First-principles data

Pd2Pt2NiCu3 (P4/mmm), 2 + 2 superlattice | EAM (force field) | stiffness matrix element C44: 77.52 GPa | polycrystalline Poisson's ratio ν (Hill average): 0.367 | polycrystalline P-wave velocity: 4.155 km/s | polycrystalline transverse sound velocity: 1.902 km/s | elastic-constant Debye temperature T_D: 271.2 K
PdCuTe₂Se₂ (P2), 2 + 2 superlattice | r2SCAN meta-GGA | density of electronic states g(E) within roughly 0.4 eV on either side of the Fermi level: 0.496 states/eV per atom
CrVO4-type indium vanadate | LAK (remark: doubtful) | electron effective mass m*: 2.33 m_e
NaSmTe₂ (R3̄m) | r2SCAN+SOC | density of electronic states g(E) within roughly 0.4 eV on either side of the Fermi level: 0.961 states/eV per atom | maximum local spin moment: 5.144 μB | largest absolute orbital contribution to an atom's magnetic moment: 1.088 μB
Mg2SnGeO6 (C2/m), 1 + 1 superlattice | SCAN | lowest photon energy hν with α ≥ 10 μm⁻¹: 4.655 eV | optical reflectance for 589 nm light: 10.54 % | n at 589 nm: 1.961 | extinction coefficient at 589 nm: 0.000 | n at 193 nm: 2.148 | extinction coefficient at 193 nm: 0.419
Zr₆Ga₂CN (C2/m), 1 + 1 superlattice | WC | density of electronic states g(E) within roughly 0.4 eV on either side of the Fermi level: 0.649 states/eV per atom
Au₄In₄BiSb (P3̄m1), 1 + 1 superlattice | revTPSS | calculated E_gap: 0.00 eV
Al2SeSBrCl (Pm), 2 + 2 superlattice | HSE06+D3 | theoretical density: 2.975 g/cm3 | ⟨d_NN⟩: 2.224 Å | lattice constant a: 6.435 Å | unit cell dimension b: 3.718 Å | c: 26.16 Å | angle between the a and c axes of the conventional cell: 90.01 degrees
Be₄IrAl (F4̄3m) | r2SCAN meta-GGA | lowest photon energy hν with α ≥ 10 μm⁻¹: 1.532 eV | optical reflectance for 589 nm light: 44.20 % | n at 589 nm: 4.635 | extinction coefficient at 589 nm: 1.212 | n at 193 nm: 2.826 | extinction coefficient at 193 nm: 2.681
ZnCdAs4 (F222), 1 + 1 superlattice | r2SCAN meta-GGA | isotropic shear modulus μ (Hill approximation): 27.14 GPa | VRH-averaged elastic modulus E: 68.82 GPa | largest normal-mode wavenumber at the simulation cell's Brillouin-zone center: 262.5 cm-1 | polycrystalline Poisson's ratio ν (Hill average): 0.268 | polycrystalline P-wave velocity: 3.886 km/s | polycrystalline transverse sound velocity: 2.187 km/s
CrMoP2 (P-3m1), 3 + 3 superlattice | DFT (PBEsol) | calculated E_gap: 0.00 eV
SrPtSnSiGe (P4mm), 2 + 2 superlattice | HSEsol | calculated E_gap: 0.00 eV
TaTi (Pm3̄m), 1 + 1 superlattice | PBEsol+DMFT | calculated E_gap: 0.00 eV
Ta2W (P4/mmm) | r2SCAN meta-GGA | theoretical density: 17.54 g/cm3 | ⟨d_NN⟩: 2.795 Å | lattice constant a: 3.242 Å | c: 9.829 Å | mean interatomic distance between tungsten and its 8 nearest neighbouring atoms: 2.792 Å
SrAuSnPb (C2/m), 2 + 2 superlattice | N12 | ΔH_f: -0.36 eV per atom
NbMoS₄ (R3̄m), 2 + 2 superlattice | GFN1-xTB (tight binding) (remark: doubtful: it relaxed to a cell whose proportions differ from the given one's by over 8%) | calculated E_gap: 0.00 eV
In2SeS (P2/m), 1 + 1 superlattice | PBEsol+D3 (remark: doubtful: it relaxed to a cell whose proportions differ from the given one's by over 8%) | volume: 23.6 A^3/atom
Sc₃TiNiPt (P4/mmm), 1 + 1 superlattice | AM05 | net magnetization: 0.00 μB/atom
Y₂C₃N₆ (C2/m) | DFT-LDA | calculated E_gap: 2.25 eV
Cr₁₀SnGe (Cmmm), 1 + 1 superlattice | PET-OMat-S (machine-learned potential) | volume: 12.4 A^3/atom
LaAu4Ag (F-43m) | WC (remark: doubtful: it includes the strain energy of another functional's geometry) | ΔH_f: -0.45 eV per atom
InGaAl₂Sb₂As₂ (P222), 2 + 2 superlattice | PET-OMAD-S (machine-learned potential) | volume: 21.6 A^3/atom
Li2CaPH (Cmcm) | SevenNet-0 (machine-learned potential) | ΔH_f: -0.72 eV per atom
Ti₄Co (I4/m) | DFT (PBEsol) | ΔH_f: -0.17 eV per atom
KNaIn₂As₂ (P2₁/m), 2 + 2 superlattice | HSE06 hybrid DFT | calculated E_gap: 0.86 eV
LaWN₂ (P4/mmm) | PET-OMat-S (machine-learned potential) | ΔH_f: -1.09 eV per atom
PuIr₃B₂ (P6/mmm) | PET-OMat-S (machine-learned potential) | volume: 13.5 A^3/atom
quaternary Heusler MnFeCoGa (F-43m), 1 + 1 superlattice | DFT-LDA | net magnetization: 0.76 μB/atom [observed: MnFeCoGa (F-43m): saturation moment per atom 0.8 μB (5 K, SQUID magnetometry)]
Pd₂CuNiIn₄Bi₂ (P3m1), 2 + 2 superlattice | mBEEF | density of electronic states g(E) within roughly 0.4 eV on either side of the Fermi level: 0.439 states/eV per atom
Cd₃MgSe₂S₂ (R3m), 2 + 2 superlattice | r2SCAN meta-GGA | hole conductivity effective mass (directional harmonic mean): 0.414 m_e
La₂Au₈InAg (P4̄m2), 2 + 2 superlattice | DFT (PBEsol) | density of electronic states g(E) within roughly 0.4 eV on either side of the Fermi level: 0.426 states/eV per atom
Ta₂SnMoS₆Se₂ (Pm), 1 + 1 superlattice | rev-vdW-DF2 | ΔH_f: -0.76 eV per atom